First-principles data

Task: estimate the RPBE result for a neutral Li_Al center in LiYAlSi2 in No. 44 (simulation box of 35 atoms).
Answer: N(E) within ~0.4 eV of EF 0.439 states/eV per atom

Q: What does SevenNet-l3i5+D3(BJ) (machine-learned potential) give for YAlO3 in Imma?
A: The incompressibility is 194 GPa.
As measured, YAlO3 (Pnma) has a bulk modulus of 204 GPa (room-temperature measured value quoted from Poirier).

Task: estimate the PBEsol result for LaIn in No. 139.
Answer: E_form -0.54 eV/atom

Task: estimate the LDA result for a neutral Ga_i center in YGa2 in No. 191 (simulation box of 24 atoms).
Answer: N(E) within ~0.4 eV of EF 0.344 states/eV per atom

Task: estimate the HSE03 result for ordered Ge0.5Si0.5O2(001) in No. 13 (4.7 Å thick film).
Answer: E_vac − E_CBM 3.87 eV

Task: estimate the PBE result for the (11-20) surface of PtCoO2 in R-3m (5.7 Å film).
Answer: N(E) within ~0.2 eV of EF 0.639 states/eV per atom

Q: What does HSE06 give for sphalerite-type CdTe(110) (4.5 Å thick film)?
A: The calculated smallest direct gap is 2.797 eV.
In experiments on bulk CdTe (F-43m), the band gap is 1.47 eV (direct).

Q: What does PET-OMAD-S+D3(BJ) (machine-learned potential) give for 2H-GaAs?
A: The V/N is 22.0 Å³/atom.
When GaAs (F-43m) is measured, the volume is 22.59 Å³/atom (diffraction).

Task: estimate the r²SCAN result for CsCl-type RuSi in No. 221.
Answer: lattice parameter a 2.917 Å
Experiment gives it a = 2.913 Å (powder).

Q: What does PBEsol give for Ba3GeO5 in No. 140?
A: The V/N is 17.2 Å³/atom.

Task: estimate the r²SCAN result for a neutral V_Sr center in cubic SrTiO3 in No. 221 (relative to the pure elements, supercell of 35 atoms).
Answer: ΔEf 9.56 eV

Q: What does PBEsol give for Cr2FeCoO6 in No. 146?
A: The lattice parameter a is 4.898 Å, the cell length c is 13.46 Å, the crystal density is 5.607 g/cm^3, the average nearest-neighbor distance is 1.917 Å and the average nearest-neighbor distance around Cr (CN = 6) is 1.946 Å.

Task: estimate the PBEsol result for Li2Ga2SO3 in Pc (remark: doubtful).
Answer: hole effective mass (harmonic mean over directions) 3.089 m₀

Task: estimate the PBE result for IrPd3 in Pm-3m.
Answer: calculated band gap 0.00 eV

Task: estimate the LDA result for half-Heusler LuPtBi.
Answer: N(E) within ~0.4 eV of EF 0.085 states/eV per atom

Task: estimate the PET-MAD-S 1.6 (machine-learned potential) result for TiNbRu4Al2(10-10) in No. 166 (6.2 Å thick film).
Answer: E_surf 3.11 J m⁻²

Q: What does GW (G0W0 from PBE) give for fluorite ZrO2?
A: The calculated band gap is 4.77 eV.
Experiment gives it a band gap of 5.8 eV (cubic fluorite, indirect).

Task: estimate the r2SCAN+D3(BJ) result for a P_Se center (site 7 of 8) in Ta3MoSe8 in No. 8 (P doping level: 12.5%).
Answer: N(E) within ~0.4 eV of EF 0.510 states/eV per atom

Q: What does PBEsol give for PbSn3O8 in No. 65 (remark: doubtful: the gap is so narrow that the bands may be crossed or inverted)?
A: The calculated band gap is 0.12 eV.

Q: What does LDA give for ordered Hf0.5Zr0.5O2(100) in No. 59 (3.5 Å thick film)?
A: The VBM depth below vacuum is 6.33 eV.

Q: What does PBE give for a neutral V_P center in Ca2Be4As3P in No. 1 (relative to the pure elements, supercell of 50 atoms)?
A: The ΔEf is 3.84 eV.

Task: estimate the PBEsol result for the (11-20) surface of Al5PAs3Sb in R3m (6.1 Å film).
Answer: VBM depth below vacuum 5.16 eV

Q: What does SevenNet-l3i5 (machine-learned potential) give for La3LuZr4O14 in No. 166?
A: The V/N is 14.3 Å³/atom.

Q: What does revPBE give for a free-standing 2D crystal of 2H-WTe2 in No. 194 (1-layer slab)?
A: The E_vac − E_CBM is 3.35 eV.

Task: estimate the LDA result for a vanadium atom occupying a Mo lattice site (site 2 of 2) in W2Mo2SSe7 in No. 8 (V doping level: 25%) (remark: doubtful: the moment doesn't fit the electron count, so bands are partly filled on this k-mesh).
Answer: total magnetization of the cell 0.548 Bohr magnetons and maximum local spin moment 0.201 Bohr magnetons

Q: What does PBEsol give for Ca2AgGa(010) in No. 38 (4.1 Å thick film)?
A: The E_vac − EF is 2.60 eV.

Task: estimate the PBE+D3(BJ) result for the (11-20) surface of LiBSe2 in P3m1 (7.0 Å film).
Answer: calculated smallest direct gap 1.453 eV

Task: estimate the vdW-DF-C09 result for BaFe2P2O8(100) in No. 2 (12.1 Å thick film) (remark: doubtful: it includes the strain energy of another functional's geometry).
Answer: E_surf 0.82 J m⁻²

Task: estimate the PBE result for the (100) surface of Pb4S2SeTe in C2/m (7.0 Å film).
Answer: E_vac − E_CBM 4.71 eV

Task: estimate the r²SCAN result for Al6AsP2Sb3 in No. 157.
Answer: V/N 25.2 Å³/atom

Task: estimate the LDA result for a Ge_Sb center in Al4P2AsSb in No. 160 (on 1 of 4 sublattice sites) (remark: doubtful: it includes the strain energy of another functional's geometry).
Answer: energy of substitution 0.29 eV

Task: estimate the PBEsol result for a neutral Si-on-Sn antisite in Sn2Si5Ge7 in Imm2 (28-atom cell, from the pure elements).
Answer: ΔEf -0.10 eV